Calculated properties

Calculations on rock-salt CrN [Fm-3m] with r2SCAN-L yield a m_spin(Cr) of 2.23 μB. Experiment gives it an ordered moment of 2.4 μB (for Cr, in the orthorhombic phase below the Néel point, by neutron diffraction).
Calculations on HgBaS2 [Pmc21] with rev-vdW-DF2 yield a cell volume per atom of 27.9 Å^3/atom. Measurements on it find a volume of 27.86 Å³/atom (296 K, diffraction).
With r2SCAN-L, we obtain for V2GeC [P63/mmc] (remark: the same as without the splitting, since it is a metal in r²SCAN-L) a highest Γ phonon frequency (with NAC) of 655 1/cm.
Calculations on Mg3Al2Si3O12 [Ia-3d] with r2SCAN meta-GGA (remark: the highest of several) yield a LO phonon frequency at Γ of 1057 1/cm.
With r2SCAN+rVV10, we obtain for In4Ba5Te4S7 [Imm2] an enthalpy of formation of -1.57 eV/atom.
Calculations on cubic vanadium nitride with vdW-DF2 yield a B0 of 237 GPa. As measured, VN (Fm-3m) has a bulk modulus of 267.7 GPa (film, from elastic constants measured by line-focus acoustic microscopy).
With DFT (PBE), we obtain for rubidium iron molybdate [P-3m1] a cell volume per atom of 18.6 Å^3/atom.
Calculations on scheelite SrWO4 [I41/a] with HSE06 hybrid DFT yield a calculated band gap of 6.18 eV.